Simulation summary

| formula | space group | case | theory | remark | result | measured |
|---|---|---|---|---|---|---|
| gamma′-GaSe | R-3m | - | r²SCAN+rVV10 | - | density ρ 5.02 g/cc; energy above the convex hull of competing phases -86 meV/atom; cohesion energy 3.54 eV/atom | GaSe (hexagonal, layered): density 5.03 g/cm³ |
| CuAuAsP3 | P-1 | - | HSE06 hybrid DFT | - | computed VBM–CBM gap 0.6 eV | - |
| PbNb2O6 | C2/c | - | HSE06 hybrid DFT | - | computed direct gap E_g^dir 4.00 eV; computed E_g^SOC 3.93 eV | - |
| CaO2 | Pa-3 | gap: G0W0 | the Bethe-Salpeter equation (on r²SCAN's bands) | - | Bethe-Salpeter binding energy E_b of the first singlet exciton 2.628 eV; splitting between the lowest singlet and the lowest bright exciton 39 meV; energy of the first non-dark singlet exciton relative to the lowest singlet 0.000 meV; total oscillator strength of the lowest bright exciton 0.19 per nm³; oscillator strength of the first bright exciton along its strongest polarization direction 0.2 per nm³; singlet–triplet exchange splitting of the lowest exciton 1054.4 meV | - |
| Pd3Pb2Sb | P63/mmc | - | r²SCAN, intrinsic part, bands filled at 300 K | - | σ_SH (r2SCAN) 277 ħ/e S/cm; σ_SH (r2SCAN, spin ∥ spin current) 318 ħ/e S/cm | - |
| Cs2SnTe3 | P21/c | - | r²SCAN+rVV10 | - | density ρ 4.59 g/cc; energy above the convex hull of competing phases 12 meV/atom; cohesion energy 2.96 eV/atom | - |
| ScGaAl2O6 | Pna21 | - | r2SCAN meta-GGA | - | mean atomic volume 10 A^3/atom | - |
| NbTeCl3OF4 | Cm | - | at 0 K, r²SCAN+rVV10 | - | largest clamped electro-optic coefficient 16.29 pm/V; maximum clamped electro-optic figure of merit n³r 94.7 pm/V; constant-strain n³r normalised by the permittivity along the field for the most favourable direction 13.99 pm/V | - |
| BeAlCrSe4 | Imma | - | DFT (PBEsol) | - | max. atomic moment 2.66 μB; volume magnetization μ_0M 0.00 T; magnetic energy difference ΔE = E_other − E_FM (lowest-energy other order) -22 meV per magnetic atom | - |
| YZrSi2O3N3 | Cc | - | r2SCAN meta-GGA | - | B_0 168 GPa | - |
| Y4N3Br | P3m1 | - | r²SCAN+rVV10 | - | density ρ 5.87 g/cc; energy above the convex hull of competing phases 59 meV/atom; cohesion energy 5.99 eV/atom; electronic density of states at the Fermi level N(E_F) 0.25 per eV per atom | - |
| LuHfB4 | P6/mmm | - | r2SCAN meta-GGA | - | density ρ 10.47 g/cc; energy above the convex hull of competing phases -2 meV/atom; cohesion energy 6.83 eV/atom; electronic density of states at the Fermi level N(E_F) 0.19 per eV per atom | - |
| Mg2Ti2KrF14 | P-1 | - | r2SCAN meta-GGA | - | wavenumber of the most intense Raman band in the region above 50 cm⁻¹ 472 cm⁻¹; scattering efficiency S of the strongest band at Raman shifts above 50 cm⁻¹ 213.3 10⁻⁹ per cm and steradian; total Raman efficiency S_tot for shifts above 50 cm⁻¹ without LO lines 449.1 10⁻⁹ per cm and steradian; area fraction of the strongest peak in the Raman spectrum 47 %; maximum phonon frequency ω_max at the Gamma point (no NAC) 719 cm⁻¹ | - |
| CuNi6O12 | C2/m | - | r2SCAN meta-GGA | - | density ρ 5.31 g/cc; energy above the convex hull of competing phases 49 meV/atom; cohesion energy 4.36 eV/atom; electronic density of states at the Fermi level N(E_F) 0.35 per eV per atom | - |
| WRh | P4/mmm | - | r2SCAN meta-GGA | - | net spin moment 0.0 Bohr magnetons per atom | - |
| As2Te3 | Pnn2 | - | r²SCAN+rVV10 | - | mean atomic volume 31 A^3/atom | As2Te3 (C2/m): volume 28.45 Å³/atom (diffraction) |
| Ho7FeNi8Sb8 | F-43m | - | r2SCAN meta-GGA | 4f moments left out | max. atomic moment 3.43 μB; volume magnetization μ_0M 0.00 T; magnetic energy difference ΔE = E_other − E_FM (lowest-energy other order) -10 meV per magnetic atom | - |
| Mg4Zn5V6O24 | I-4 | temperature: 300 | Boltzmann equation in PET-MAD, on a structure that the potential relaxed and DFT didn't | - | average lattice thermal conductivity at room temperature from the Boltzmann transport equation with a machine-learned potential 1.28 W m⁻¹ K⁻¹; lattice thermal conductivity along the most conductive direction at room temperature from the Boltzmann transport equation with a machine-learned potential 1.45 W m⁻¹ K⁻¹; lattice contribution to the thermal conductivity at room temperature, minimized over direction (Boltzmann equation, ML interatomic potential) 0.93 W m⁻¹ K⁻¹; lattice thermal conductivity anisotropy ratio κ_max/κ_min at room temperature (BTE, machine-learned potential) 1.56; Tr(κ_L)/3 of the isotope-pure crystal at room temperature from the phonon Boltzmann equation with an ML interatomic potential 1.28 W m⁻¹ K⁻¹; average phonon linewidth-to-frequency ratio at room temperature from the Boltzmann transport equation with a machine-learned interatomic potential 5.58 % | - |
| NaLi11Ag6BiSb5 | P-4m2 | - | r2SCAN meta-GGA | - | net spin moment 0.0 Bohr magnetons per atom | - |
| Lu2Mg3Ti2GeO12 | I41/acd | - | r2SCAN meta-GGA | - | density ρ 5.71 g/cc; energy above the convex hull of competing phases 52 meV/atom; cohesion energy 6.19 eV/atom | - |
| LiLa2VO6 | P-1 | - | r2SCAN meta-GGA | - | ΔH_f -3.2 eV/atom | - |
| K5Ni6O12 | P1 | - | r²SCAN+U | - | computed direct gap E_g^dir 0.16 eV | - |
| Y6IrO12 | R-3 | - | r²SCAN, quasi-harmonic to first order | - | r2SCAN-calculated average linear thermal expansivity at room temperature 8.0 ppm/°C; mean linear CTE (300–1000 K, r2SCAN) 9.2 ppm/°C; average Grüneisen parameter at room temperature (r2SCAN) 1.51; isochoric temperature derivative of pressure at room temperature from r2SCAN 3.66 MPa/K | - |
| Fe3Co4 | P4/mmm | - | r2SCAN meta-GGA | - | G-modulus 116 GPa; E 291 GPa | - |
| Li2GeSe2 | P21/m | - | r²SCAN+rVV10 | - | mean atomic volume 23 A^3/atom | - |
| (OF2)(SF6) | P1 | - | HSE06 hybrid DFT | - | computed direct gap E_g^dir 6.32 eV | - |
| Zr6Al3BC7 | R3m | - | r2SCAN meta-GGA | - | B_0 205 GPa | - |
| layered perovskite Nd2Ti2O7 | - | temperature: 300 | r²SCAN+U | - | c-axis lattice thermal conductivity at room temperature from the Boltzmann transport equation with r2SCAN+U 2.05 W m⁻¹ K⁻¹ | - |
| Be3V2O8 | C2 | - | r2SCAN meta-GGA | - | density ρ 3.18 g/cc; energy above the convex hull of competing phases 108 meV/atom; cohesion energy 5.94 eV/atom | - |
| La3Ga5O12 | Ia-3d | - | HSE06 hybrid DFT | - | net spin moment 0.0 Bohr magnetons per atom | - |
| γ-CuI | F-43m | - | Meep, on r²SCAN with the gap of HSE06 | - | 193 nm extinction ratio as a wire-grid polarizer 37.5 dB; WGP transmission T (λ = 193 nm) 29 % | - |
| TmYO2(O2) | Cm | (0 0 1) face | r2SCAN meta-GGA | - | γ_surf 1.1 J/m² | - |